{"formula": "BaSr₃O₄", "sg": "Pm-3m", "xc": "r2SCAN", "formation energy [eV per atom]": -2.88}
{"formula": "K₂Ni₃F₈", "sg": "R-3m", "xc": "r2SCAN+U", "highest vibration at Γ, without the longitudinal shift [cm⁻¹]": 428, "share of the strongest infrared line in the strength of all [%]": 36, "strength of the strongest infrared line [km/mol per formula unit]": 790, "strength per volume of all the infrared lines [km/mol per Å³]": 11.26, "frequency of the strongest infrared line [cm⁻¹]": 375}
{"formula": "B2 NiAl", "xc": "r2SCAN", "shear modulus [GPa]": 85, "Young's modulus [GPa]": 220, "lab value": "shear modulus = 71.5 GPa (polycrystal, 295 K), Young's modulus = 188 GPa"}
{"formula": "Na₃BP₂", "sg": "P2₁/c", "xc": "r2SCAN", "formation energy [eV per atom]": -0.47}
{"formula": "Ti5InSb2", "sg": "I4/mcm", "xc": "r2SCAN, at 300 K with vibrations", "volume at 300 K with vibrations by r2SCAN [Å³ per atom]": 18.82}
{"formula": "HfZrN2", "sg": "R-3m", "xc": "the Boltzmann equation for a metal (on r2SCAN's electron-phonon coupling, with PBEsol's spin-orbit correction)", "mean free path of electrons at 300 K in r2SCAN, with any correction for spin-orbit coupling [nm]": 4.3, "phonon-limited resistivity at 300 K in r2SCAN, with any correction for spin-orbit coupling [μΩ cm]": 19.34, "resistivity at 300 K of a square wire 8 nm wide in r2SCAN, with any correction for spin-orbit coupling [μΩ cm]": 27.3, "Drude lifetime of the electrons at 300 K in r2SCAN, with any correction for spin-orbit coupling [fs]": 4.2, "ratio of the highest to the lowest resistivity by direction": 1.23, "phonon-limited resistivity at 300 K along the best direction [μΩ cm]": 18.14}
{"formula": "monoclinic ZrO₂", "sg": "P2₁/c", "xc": "HSE06", "lattice thermal conductivity in its best direction at 300 K by the Boltzmann equation in HSE06 [W/(m K)]": 10.76}
{"formula": "LaNbSi₃", "sg": "I4mm", "xc": "isotropic Eliashberg theory in PBEsol", "superconducting temperature by isotropic Eliashberg theory [K]": 4.8}
{"formula": "Ba₃Hf₂O₇", "sg": "I4/mmm", "xc": "r2SCAN0", "static dielectric constant": 26.5}
{"formula": "CdInPS", "sg": "R3m", "xc": "derived from AMSET without the carriers' screening of phonons (r2SCAN's bands fitted to HSE06's, with spin-orbit coupling), and from the phonons' Boltzmann equation (r2SCAN)", "peak figure of merit with holes at 600 K for the lattice scaled from 300 K": 0.092}
{"formula": "Zn₅Se₄S(11-20)", "sg": "R3m", "xc": "r2SCAN+rVV10", "ionization potential [eV]": 6.01}
{"formula": "MgMn₂As₂", "sg": "P-3m1", "xc": "HSE06", "computed band gap [eV]": 1.60}
{"formula": "Mg₂V₄O₉", "sg": "Cc", "xc": "r2SCAN+U", "shear modulus [GPa]": 95, "Young's modulus [GPa]": 246}
{"formula": "Ti₂TlC", "sg": "P6₃/mmc", "xc": "r2SCAN, from the optical spectrum", "plasma energy of the free electrons [eV]": 3.58}
{"formula": "Zr3Ir", "sg": "I-42m", "case": "(210) surface", "xc": "r2SCAN", "surface energy [J/m²]": 1.79}
{"formula": "wurtz-stannite Cu₂HgSiS₄", "xc": "HSE06", "free path beyond which half of the heat is carried at 300 K by the Boltzmann equation in HSE06 [nm]": 109.8, "mean lattice thermal conductivity with one isotope of each element at 300 K by the Boltzmann equation in HSE06 [W/(m K)]": 1.81, "share of the heat-carrying phonons' scattering that is by four-phonon collisions at 300 K by the Boltzmann equation in HSE06 [%]": 22.2}